DFT results

Calculations on body-centered cubic niobium with DFT-HSE06 yield an a-axis lattice constant of 3.296 Å. Experimentally, it has a = 3.301 Å (bcc, 298 K).
With DFT (LDA), we obtain for YGa (#63) an a-axis lattice constant of 4.230 Å, a unit-cell parameter b of 10.668 Å and a length of lattice vector c of 3.973 Å. As measured, it has a = 4.302, b = 10.86, c = 4.073 Å (diffraction, on the paper's own axes).
Calculations on K3SmAs2S8 (#15) with revTPSS (remark: 4f levels left out) yield a computed electronic band gap of 2.0 eV. Experimentally, K3SmAs2S8 (C2/c) has a band gap of 2.2 eV (UV/vis/NIR spectroscopy).
Calculations on xenotime holmium phosphate with r²SCAN+D4 yield an elastic modulus C33 of 397 GPa, an elastic modulus C44 of 82.7 GPa and an elastic modulus C66 of 19.3 GPa.
Calculations on D023 HfAl3 (I4/mmm) with DFT-r2SCAN yield a formation energy of -0.4 eV per atom. Experiment gives it a formation enthalpy of -148 kJ/mol (powder, 300 K, high-temperature direct drop calorimetry).
Calculations on LiCa3OsO6 (#167) with optB88-vdW yield an Os spin moment of 1.22 μB. When it is measured, the ordered moment is 2.2 μB (for Os, neutron powder diffraction).
With r²SCANh, we obtain for lanthanum hafnate pyrochlore (remark: the highest of several) a LO(Γ) frequency of 657 cm⁻¹.
With BLYP, we obtain for wurtzite magnesium telluride (#186) an a-axis lattice constant of 4.658 Å and a length of lattice vector c of 7.605 Å. Measurements on MgTe (P63mc) find a = 4.54, c = 7.395 Å.
With DFT (LDA), we obtain for HfAu (#129) a formation energy of -0.6 eV per atom.
With MS2, we obtain for Na3Li(SO4)2·6H2O (#161) an elastic modulus C33 of 55.1 GPa, an elastic modulus C44 of 13.1 GPa and an elastic modulus C66 of 17.6 GPa.
Calculations on 1T-zirconium disulfide with DFT-r2SCAN yield a volume of 24 A^3/atom.
Calculations on goslarite (ZnSO4·7H2O) with DFT-r2SCAN yield an elastic modulus C33 of 35.8 GPa, an elastic modulus C44 of 11.6 GPa and an elastic modulus C66 of 18.8 GPa.
With revPBE+D3, we obtain for CsGdHgSe3 (#63) a volume of 31 A^3/atom. Experiment gives it a volume of 30.58 Å³/atom (153 K, diffraction).
Calculations on FeV2O4 (#227) with r²SCAN+D3 (remark: D3 may have made this false) yield an a-axis lattice constant of 8.349 Å. In the lab, it shows a = 8.46 Å (spinel, X-ray diffraction).
With HSEsol, we obtain for layered perovskite strontium orthotitanate (remark: the highest polar mode's) a νTO(Γ) of 566 cm⁻¹.
Calculations on K3GdF6 (#14) with vdW-DF2 yield a computed minimum direct energy gap of 5.00 eV.
With DFT-r2SCAN, we obtain for MoOCl2 (C2/m) a formation energy of -1.5 eV per atom. In the lab, MoOCl2 (C2/m) shows a formation enthalpy of -126 kcal/mol (298 K).
Calculations on B32 LiIn with optB88-vdW yield an a-axis lattice constant of 6.878 Å. In experiments on it, a = 6.8 Å (B32).
Calculations on tolbachite (CuCl2) (C2/m) with DFT-PBE (remark: in its own antiferromagnetic order) yield a net magnetization of 0.0 Bohr magnetons per atom.
With RPBE, we obtain for Tl4CdI6 (P4/mnc) (remark: it relaxed far from the starting structure) an a-axis lattice constant of 10.242 Å and a length of lattice vector c of 10.502 Å. Measurements on it find a = 9.222, c = 9.603 Å (Tl4HgBr6 type).
With DFT-PBEsol, we obtain for Ta5Ge3 (#140) an a-axis lattice constant of 6.599 Å and a length of lattice vector c of 11.964 Å. When it is measured, a = 6.6, c = 12.01 Å (α, tetragonal).
Calculations on delafossite copper indium oxide (#166) with BEEF-vdW yield a formation energy of -1.2 eV per atom.
Calculations on trigonal lithium niobate with vdW-DF-cx yield an isotropic shear modulus of 66.7 GPa, an E_iso of 168 GPa, a ν (polycrystalline) of 0.257, an elastic modulus C11 of 202 GPa, an elastic modulus C12 of 61.0 GPa and an elastic modulus C13 of 70.2 GPa. Experimentally, it has a shear modulus of 66.86 GPa (trigonal, single crystal, 298 K, Hill average of single-crystal constants, adiabatic, ultrasonic pulse), a Young's modulus of 170 GPa, a Poisson's ratio of 0.261 (trigonal, single crystal, 298 K, Hill average of single-crystal constants, adiabatic, ultrasonic pulse), a C11 of 202 GPa (single crystal, 298 K), a C12 of 53 GPa (trigonal, single crystal, 298 K) and a C13 of 75 GPa (trigonal, single crystal, 293 K, ultrasonic).
With r²SCAN+rVV10, we obtain for NaMgF3 (Pnma) an isotropic shear modulus of 47.7 GPa, an E_iso of 120 GPa, a ν (polycrystalline) of 0.253, an elastic modulus C11 of 154 GPa, an elastic modulus C12 of 46.1 GPa and an elastic modulus C13 of 58.5 GPa. In the lab, it shows a shear modulus of 46.7 GPa (single crystal, Brillouin spectroscopy).